DFT results

LiNiAlGe [I4/mmm] by r²SCAN -> V/N 12.9 Å3/atom
CrBeB [Cmcm] by r²SCAN -> V/N 8.5 Å3/atom
SrMo₂Ge₂ [I4/mmm] by r²SCAN -> V/N 19.8 Å3/atom
Ca4MnSe5 [R-3m] by r²SCAN+rVV10 -> V/N 24.5 Å3/atom
MgP2O6 [C2] by r²SCAN -> V/N 13.4 Å3/atom
Cs2MgScCl6 [P-6m2] by r²SCAN+rVV10 -> V/N 27.7 Å3/atom
Ni9H [I-4m2] by r²SCAN -> V/N 9.8 Å3/atom
CaOs₂B₂ [Fdd2] by r²SCAN -> V/N 14.6 Å3/atom
alpha-strontium disilicide by PBE -> V/N 23.5 Å3/atom; vs observed: volume = 23.04 Å³/atom (diffraction)
CaNi3CoO8 [C2/m] by r²SCAN+U -> V/N 11.5 Å3/atom
Cs₃LaBr₆ [R3̄c] by r²SCAN -> V/N 47.5 Å3/atom
manganese(II) oxide [P1] by r²SCAN+U -> V/N 15.2 Å3/atom; vs observed: MnO (Fm-3m): volume = 10.97 Å³/atom (diffraction)